Computed values

At the PBEsol level, cubic Ge$_3$N$_4$ (germanium nitride) (space group I$\bar{4}$3d, No. 220) ((111) in-plane biaxial strain of -0.75%) shows a calculated minimum direct band gap of 2.027 eV.
According to HSE06@PBE, HfSi5N8 (space group F-43m) has a calculated minimum direct band gap of 4.744 eV.
As measured, In0.75Ga0.25P (P63mc) has a band gap of 1.6 eV (nanostructure, 10 K, photoluminescence assigned to band-to-band emission). According to HSE06+D3(BJ), trigonal ordered In$_{0.75}$Ga$_{0.25}$P (space group P3m1, No. 156) has a calculated minimum direct band gap of 1.360 eV.
According to r2SCAN, orthorhombic Ba$_4$Ti$_3$O$_{10}$ (space group Cmce, No. 64) (pressurized to 9 GPa) has a calculated minimum direct band gap of 2.381 eV.
At the HSE06@PBE level, monoclinic ordered Mg$_{0.5}$Zn$_{0.5}$S$_{0.25}$Se$_{0.75}$ (space group Pm, No. 6) (using the Cd$_2$Zn$_2$SSe$_3$ cell parameters) shows a calculated minimum direct band gap of 2.566 eV.
At the r2SCAN level, orthorhombic ordered Hf$_{0.25}$Zr$_{0.75}$O$_2$ (space group Pmm2, No. 25) shows a calculated minimum direct band gap of 4.807 eV.
At the PBEsol level, trigonal AlBP$_2$ (space group P3m1, No. 156) (+2% biaxial (0001) strain at constant perpendicular cell length) shows a calculated minimum direct band gap of 0.682 eV.
At the PBEsol level, Ge2COS (space group Cc) (+1.5% biaxial strain in the (001) plane, other dimensions held) shows a calculated minimum direct band gap of 1.514 eV.
In experiments on unstrained SiO2 (P42/mnm), the optical gap is 8.75 eV (single crystal, 290 K, optical absorption threshold). According to HSE06, alpha-quartz SiO2 (space group P3221) (+1.5% uniaxial strain along [1-100]) has a calculated minimum direct band gap of 7.857 eV.
According to PBEsol, Cu2CdTiSe4 (space group I-42m) has a calculated minimum direct band gap of 0.581 eV.
According to HSE06@PBE, rhombohedral BiGaO$_3$ (space group R3c, No. 161) (-2.25% biaxial (0001) strain at constant perpendicular cell length) has a calculated minimum direct band gap of 4.576 eV.
At the PBEsol level, matlockite-type SrFCl shows a calculated minimum direct band gap of 5.738 eV.